compound  space group  system  method  remark  result  experiment
B2 NiTi  -  -  TPSS  -  density of states within about 0.2 eV of the Fermi energy 1.383 states/eV per atom; Fermi velocity averaged over the Fermi surface 3.432 10⁵ m/s  -
AuO$_{2}$  P4$_{2}$/mnm  -  PBEsol  -  density of states within about 0.2 eV of the Fermi energy 0.302 states/eV per atom; energy difference ΔE with respect to the Fd-3m phase -182.2 meV atom⁻¹  -
PtTaS$_{4}$  P2/m  -  rev-vdW-DF2  -  density of states within about 0.2 eV of the Fermi energy 0.563 states/eV per atom  -
SrCuP  P63/mmc  -  rev-vdW-DF2  -  density of states within about 0.2 eV of the Fermi energy 0.091 states/eV per atom  -
AlB2-type MgB$_{2}$  P6/mmm  -  r2SCAN  -  density of states within about 0.2 eV of the Fermi energy 0.218 states/eV per atom; Fermi velocity averaged over the Fermi surface 8.748 10⁵ m/s; Hill-averaged shear modulus G$_{H}$ 136.5 GPa; E$_{Hill}$ 316.4 GPa; elastic stiffness coefficient c$_{11}$ 466.8 GPa; elastic stiffness coefficient c$_{12}$ 46.53 GPa  shear modulus 115.3 GPa (ceramic, resonant ultrasound spectroscopy), Young's modulus 273.5 GPa (ceramic, resonant ultrasound spectroscopy)
TiWSSe$_{3}$  P3m1  -  r2SCAN+D3(BJ)  -  density of states within about 0.2 eV of the Fermi energy 0.313 states/eV per atom  -
Pt3Ge  C2/m  -  LDA  doubtful  density of states within about 0.2 eV of the Fermi energy 0.231 states/eV per atom  -
CuZr  Pm-3m  -  r2SCAN  -  density of states within about 0.2 eV of the Fermi energy 1.393 states/eV per atom; Fermi velocity averaged over the Fermi surface 2.897 10⁵ m/s  -
ZnSnS$_{2}$  P4mm  -  LDA  doubtful  density of states within about 0.2 eV of the Fermi energy 0.195 states/eV per atom  -
SnNa  P4/mmm  -  rSCAN  -  density of states within about 0.2 eV of the Fermi energy 0.428 states/eV per atom; Fermi velocity averaged over the Fermi surface 10.06 10⁵ m/s  -
MoNbN$_{2}$  P4/mmm  -  LDA  -  density of states within about 0.2 eV of the Fermi energy 0.622 states/eV per atom; Fermi velocity averaged over the Fermi surface 5.422 10⁵ m/s  -
Mg$_{2}$Li  P-3m1  +1.5% uniaxial strain along [11-20]  PBEsol  -  density of states within about 0.2 eV of the Fermi energy 0.425 states/eV per atom; strain energy E$_{s}$ 0.596 meV atom⁻¹; uniaxial stress (tension positive) 0.346 GPa  -